First-principles data

With DFT-PBE, we obtain for NaHgSc2Te4 [P4/mmm] a volume of 27.8 Å³/atom. In the lab, Ta (Im-3m) shows a volume of 18.06 Å³/atom (diffraction). With DFT-PBE, we obtain for body-centered cubic tantalum metal a volume of 18.3 Å³/atom. As measured, CsCu2Cl3 (Cmcm) has a volume of 26.32 Å³/atom (diffraction). With DFT (r2SCAN), we obtain for the cesium copper chloride CsCu₂Cl₃ [Cmcm] a volume of 26.3 Å³/atom. Measurements on CdAs2O6 (P-31m) find a volume of 10.91 Å³/atom (293 K, diffraction). Calculations on cadmium metaarsenate (CdAs₂O₆) [P3̄1m] with DFT (r2SCAN) yield a volume of 11.1 Å³/atom. Calculations on N₂SeTi₂ [Cmc2₁] with SevenNet-l3i5+D3(BJ) (machine-learned potential) yield a volume of 17.0 Å³/atom. With DFT-PBEsol, we obtain for the cesium lanthanum oxide CsLaO₂ [P6₃/mmc] a volume of 20.5 Å³/atom. Experimentally, CuO (C2/c) has a volume of 10.13 Å³/atom (diffraction). Calculations on copper(II) oxide (CuO) [P4₂/mmc] with CHGNet 0.3.0 (machine-learned potential) yield a volume of 11.1 Å³/atom. In experiments on unstrained Cl8CoLi6 (Fm-3m), the volume is 17.99 Å³/atom (diffraction). With DFT (LDA), we obtain for Suzuki-type Cl₈CoLi₆ (biaxially strained by -0.8% in the (111) plane) a volume of 16.1 Å³/atom. Calculations on Y [P63/mmc] (at 6 GPa) with PET-MAD-S 1.6 (machine-learned potential) yield a volume of 28.9 Å³/atom. Calculations on the titanium molybdenum hydride TiMoH [Cm] (-3% [001] uniaxial strain) with PET-OMAD-S (machine-learned potential) yield a volume of 11.0 Å³/atom. Calculations on HgZn3S2Se2 [Cm] with DFT-PBEsol yield a volume of 22.1 Å³/atom. With DFT-PBE, we obtain for Mo3Fe3B [Fd-3m] a volume of 12.3 Å³/atom.